DFT results

intermetallic Hf2Au (space group I4/mmm, no. 139), under biaxial strain of -0.75% in the (001) plane | PBEsol | lattice constant a 3.185 Å | lattice constant c 11.67 Å | density 15.54 g/cm³ | mean distance to the nearest neighbour 2.941 Å | shortest distance from Au to its first shell of neighbours 2.941 Å | longest distance from Au to its first shell of neighbours 3.185 Å [experiment: unstrained Hf2Au (I4/mmm): a = 3.231, c = 11.606 Å (X-ray powder diffraction)]
Lu2FeCoC2 (space group Pmmm) | PBEsol (remark: without LO-TO splitting) | top optical phonon 872 cm⁻¹
intermetallic Fe2Pt3CoNi2 (space group Pmm2, no. 25) | SCAN | net moment 1.4 μB per atom
C14 TiZn2 (space group P63/mmc) | BLYP | volume 15 Å³ per atom [experiment: volume = 15.19 Å³/atom (diffraction)]
intermetallic Co2Ni2Mn (space group R-3m, no. 166) | PET-OMat-S (machine-learned potential) | volume 11 Å³ per atom
NiAl (space group R-3m) | r²SCAN (remark: doubtful: it includes the strain energy of another functional's geometry) | energy of formation -0.4 eV per atom [experiment: NiAl (Pm-3m): formation enthalpy = -118 kJ/mol]
ordered Au2Sn0.5Si0.5Sb2 (space group Amm2, no. 38) | PBE (remark: doubtful) | density of states within about 0.2 eV of the Fermi level 0.515 states/eV per atom
intermetallic AgCu2Al3 (space group P4/mmm, no. 123), in the CoCu2Al3 lattice | PBEsol | mean distance to the nearest neighbour 2.494 Å | mean distance from the Ag site to its 8 nearest neighbours 2.634 Å
intermetallic BaMg2Bi2 (space group P-3m1, no. 164) | PET-OMat-S (machine-learned potential) | shear modulus (Hill average) 18.73 GPa | Young's modulus (Hill average) 47.06 GPa | elastic constant C11 58.11 GPa | elastic constant C12 19.94 GPa | elastic constant C13 19.65 GPa | elastic constant C33 54.96 GPa
BiSbTe3, ultrathin sheet, in-plane ε_xx = ε_yy = +1.6% | HSEsol | calculated band gap 1.0 eV
InGaZnO4 (IGZO) (space group R3m, no. 160), +1% axial strain in the [11-20] direction | PBE | calculated band gap 1.1 eV [experiment: unstrained InGaZnO4 (R-3m): band gap = 3.5 eV (single crystal)]
ordered CdS0.25Se0.75 (space group P4/mmm, no. 123) | LDA | density of states within about 0.2 eV of the Fermi level 0.295 states/eV per atom
yttrium lutetium oxide (YLuO3) (space group P3m1, no. 156), under biaxial strain of +3.6% in the (0001) plane | revTPSS | volume 13 Å³ per atom
GeBr4 (germanium(IV) bromide) (space group P2_1/c, no. 14), under biaxial strain of +1.5% in the (001) plane | LDA | volume 31 Å³ per atom [experiment: unstrained GeBr4 (P21/c): volume = 34.68 Å³/atom (93 K, diffraction)]
Co2B (space group I4/mcm) | PBE | density of states within about 0.2 eV of the Fermi level 1.001 states/eV per atom | spin polarisation near the Fermi level -48.54 % | largest spin moment on one atom 1.076 μB [experiment: ordered moment = 0.764 μB (for Co, saturation magnetization)]
ordered LiTa0.5Nb0.5O3 (space group C2, no. 5), +0.5% axial strain in the [010] direction | PBE | volume 13 Å³ per atom
sodium bismuth zirconium oxide (NaBiZr2O6) (space group R3, no. 146) | r²SCAN | lowest optical phonon at the zone centre (negative if imaginary) 107.3 cm⁻¹ | mean electronic relative permittivity 4.765 | long-wavelength refractive index (mean over directions) 2.183 | birefringence (extraordinary less ordinary index) -0.100
ordered TiPtGe0.5Si0.5 (space group Pmn2_1, no. 31) | MACE-MPA-0 (machine-learned potential) | shear modulus (Hill average) 80.74 GPa | Young's modulus (Hill average) 212.4 GPa | Poisson's ratio (Hill average) 0.316 | longitudinal speed of sound in a polycrystal 5.338 km/s | transverse speed of sound in a polycrystal 2.771 km/s | elastic Debye temperature 370.8 K
zircon-type scandium orthophosphate (space group I4_1/amd, no. 141) | PBEsol | calculated band gap 4.7 eV [experiment: band gap = 7.2 eV]
intermetallic NbMo (space group Cmmm, no. 65) | r²SCAN | longest distance from Mo to its first shell of neighbours 2.807 Å
hexagonal close-packed rubidium | r2SCAN+D4 | volume 94 Å³ per atom [experiment: Rb (Im-3m): volume = 88.14 Å³/atom (77 K, diffraction)]
SnSi2O6 (space group C222, no. 21), under biaxial strain of +1.5% in the (001) plane | PBEsol | lattice constant a 5.319 Å | lattice constant b 9.686 Å | lattice constant c 5.762 Å | density 3.030 g/cm³ | mean distance to the nearest neighbour 1.664 Å | shortest distance from O to its first shell of neighbours 1.630 Å
zirconium tantalum silicide (ZrTaSi2) (space group Pmc2_1, no. 26) | PBE | volume 16 Å³ per atom
ReMoSe4, sheet | PW91 | calculated band gap 0.0 eV
CuInSn2P4 (space group I-4), +2.4% shear strain between [100] and [001] | PBEsol | energy relative to the unstrained cell 2.072 meV/atom | shear stress 1.200 GPa
Ba2RuPbO6 (space group P4/mmm), +2.4% uniaxial strain along [100] | PBEsol (remark: doubtful) | density of states within about 0.2 eV of the Fermi level 0.177 states/eV per atom | spin polarisation near the Fermi level -24.22 %
ordered Sn0.25Si0.75 (space group P3m1, no. 156), external pressure of 6 GPa | r²SCAN | calculated band gap 0.0 eV
hafnium molybdenum nitride (HfMo2N3) (space group P-6m2, no. 187) | RPBE (remark: doubtful: it includes the strain energy of another functional's geometry) | energy of formation -0.4 eV per atom
intermetallic TiCoPtAl (space group P4mm, no. 99) | MACE-MPA-0 (machine-learned potential) | shear modulus (Hill average) 44.73 GPa | Young's modulus (Hill average) 124.2 GPa | elastic constant C11 199.8 GPa | elastic constant C12 186.2 GPa | elastic constant C13 155.6 GPa | elastic constant C33 278.3 GPa
ordered Si0.5Ge0.25Sn0.25 (space group Pmma, no. 51) | SCAN | calculated band gap 0.0 eV
ordered RuBr1.5I1.5 (space group Amm2, no. 38) | PBE+D3(BJ) | longest distance from Ru to its first shell of neighbours 2.997 Å
CsCl-type cobalt monosilicide (space group Pm-3m, no. 221) | PET-OMat-S (machine-learned potential) | volume 11 Å³ per atom